Crystal	Space group	System	Theory	Remark	Result	experiment
InP	-	(110) film, about 10 Å thick	PBE	-	vacuum work function 4.62 eV	-
zirconium platinum germanide (ZrPtGe2)	Pmn2_1, No. 31	(100) face, 8.1 Å slab	PBEsol	-	DOS near EF (about ±0.2 eV) 0.498 states/eV per atom	-
Ge2Si4W3	Fmm2, No. 42	neutral Ge-on-W antisite defect (Ge_W) (next to 2 Ge and 8 Si), 27 atoms per supercell, pure elements as reference	PET-OMAD-S (machine-learned potential)	-	ΔEf 4.08 eV	-
Al2As2In3P3	R3m, No. 160	(11-20) face, 8.2 Å slab	PBEsol+D3(BJ)	-	calculated band gap 1.24 eV	-
rock-salt SnTe	Fm-3m	-	PBEsol	doubtful	longitudinal acoustic velocity (polycrystalline average) 3.685 km/s; transverse wave speed cT in a polycrystalline solid 2.186 km/s; elastic Debye temperature θD 229.6 K	longitudinal speed of sound = 3.23 km/s (298 K), transverse speed of sound = 1750 m/s (ultrasonic pulse echo), Debye temperature = 184 K (from elastic constants, ultrasonic pulse echo)
cadmium selenide (CdSe)	-	(110) thin film, ~9 Å thick	HSE06@PBE	-	calculated band gap 2.05 eV	-
WMoSSe3	P3m1	I substituting for Se (site 2 of 3), 1 in 12	LDA	-	calculated maximum gap around the Fermi energy 0.344 eV; calculated energy gap between occupied and unoccupied states 0.000 eV	-
barium zirconium aluminum germanide (BaZrAl4Ge4)	P2/m, No. 10	-	vdW-DF-C09	-	E_f -0.30 eV atom⁻¹	-
BiSeCl	Pnma	(001) surface, 11.2 Å film	PBEsol	-	surface energy 0.10 J/m^2	-
potassium sodium antimonide (K2NaSb)	P6_3mc, No. 186	-	PET-OMAD-S (machine-learned potential)	-	maximum phonon frequency at Γ (simulation cell) 168.5 cm⁻¹	-
rutile MoO2	P42/mnm	-	PBEsol	-	DOS near EF (about ±0.2 eV) 0.521 states/eV per atom; spin polarisation of the electronic states near the Fermi level 32.36 %; maximum spin magnetic moment on a single atom 1.033 μB	-
4H-GaSe	-	-	HSE06@PBE	-	calculated minimum vertical band gap 1.693 eV	GaSe (P63mc): band gap = 2.3 eV (film, 3 layers, 77 K, scanning tunnelling spectroscopy)